Simulation summary

- tetragonal ordered Mg0.25Hg0.75S (space group I-42m): r2SCAN meta-GGA average volume per atom 25.1 Å^3/atom
- Si6P2S9 (space group C2): HSE06 hybrid DFT computed VBM–CBM gap 3.15 eV
- monoclinic GaInTe3 (space group Cc), (110) surface: r²SCAN+rVV10 (remark: perhaps lowered by a distortion) γ_surf 0.48 J m⁻²
- tetragonal NbZn4Li3Se4S4 (space group P-4), Cu in an interstitial position (Cu_i): r2SCAN meta-GGA (remark: with one Li atom pushed out of its site) ΔV_rel(Cu_i) -1.7 Å³
- 1T-ZrTe2: r²SCAN+rVV10 shear modulus of elasticity 20 GPa, elastic modulus (E) 49 GPa
- tetragonal PbTiO3 (space group P4mm), pH: 7: a Pourbaix diagram (r²SCAN, with tabulated energies of ions and oxides) aqueous decomposition free energy ΔG_pbx at 1.23 V and pH 7 0.01 eV per atom, fraction of non-O, non-H atoms dissolved or released as gas at pH 7 and 1.23 V 0.00 %, volume of oxygen-bearing solid decomposition products relative to the original volume at 1.23 V and pH 7 1.1
- tetragonal Ru6Y2CsGe4As2 (space group I4/mmm): r2SCAN meta-GGA average volume per atom 20.1 Å^3/atom
- tetragonal CuPt5 (space group I4/mmm), (118) surface: r2SCAN meta-GGA γ_surf 1.79 J m⁻²
- hexagonal CoTe (space group P6_3/mmc), (10-11) surface, slab: large: r2SCAN meta-GGA hydrogen adsorption energy calculated with the r²SCAN functional 0.11 eV, sulfur adsorption energy calculated with the r²SCAN functional 0.54 eV, r2SCAN-calculated ΔΔE_ads(H − S) -0.43 eV
- triclinic ordered Hg0.3125Cd0.6875P2 (space group P1): r²SCANh computed minimum vertical gap between the valence and conduction bands 1.11 eV, computed band gap in the presence of spin-orbit coupling 1.11 eV, energy relative to competing phases 12 meV per atom
- cubic Nd3SbTe3 (space group P2_13): GGA-PBEsol crystal density 7.55 g/cc, energy relative to competing phases -5 meV per atom
- monoclinic Nb3Ag2O7F3 (space group P2_1): r2SCAN meta-GGA crystal density 5.67 g/cc, cohesive energy per atom 5.63 eV per atom
- AlTi2C MAX phase, (0001) surface: r2SCAN meta-GGA γ_surf 2.16 J m⁻²
- hexagonal Ta4Pt2N3 (space group P6_3/mmc): GGA-PBEsol average volume per atom 12.4 Å^3/atom
- PtZn3 (space group I4/mmm), (112) surface: r2SCAN meta-GGA γ_surf 1.16 J m⁻²
- tetragonal Al2MgTe4 (space group I-4): HSE06 hybrid DFT computed minimum vertical gap between the valence and conduction bands 2.99 eV, computed band gap in the presence of spin-orbit coupling 2.66 eV
- cubic Ni4Cu3LaO12 (space group Im-3), neutral O vacancy (V_O): r2SCAN meta-GGA change in total supercell magnetisation on introducing a vacancy 1.99 Bohr magnetons
- monoclinic Ti4CsO8 (space group C2/m): r2SCAN meta-GGA (remark: the magnetic order is undecided) largest site-resolved magnetic moment 0.19 Bohr magnetons, μ_0M_s 0.06 T, magnitude of the spin polarization at the Fermi level 100 %, FM stabilisation energy against the most favourable competing order 0.0 meV per magnetic atom
- orthorhombic Sc2Cu2O5 (space group Pna2_1): r²SCAN+U+rVV10 crystal density 4.93 g/cc, energy relative to competing phases 27 meV per atom
- monoclinic Cr2P (space group P2_1/m), no spin: r2SCAN meta-GGA average volume per atom 11.9 Å^3/atom; vs experiment: Cr2P (Imm2): volume = 12.10 Å³/atom (diffraction)
- UTa3 (space group Fm-3m): r²SCAN+rVV10 incompressibility 171 GPa
- ScHf6Zr3N12 (space group P2/m), (001) surface: DFT-LDA vacuum work function 4.16 eV
- Na2Mo6Se3S3 (space group P-3): r²SCAN+rVV10 weighted surface energy of the Wulff shape 0.40 J m⁻², area fraction of the dominant facet family in the Wulff shape 86 %, flatness of the Wulff construction 1, Wulff shape elongation 4.4, ECS sphericity 0.73, formation energy at a particle size of 5 nm -0.709 eV per atom
- NbO2 (space group I41/amd), (102) surface: r2SCAN meta-GGA vacuum work function 3.14 eV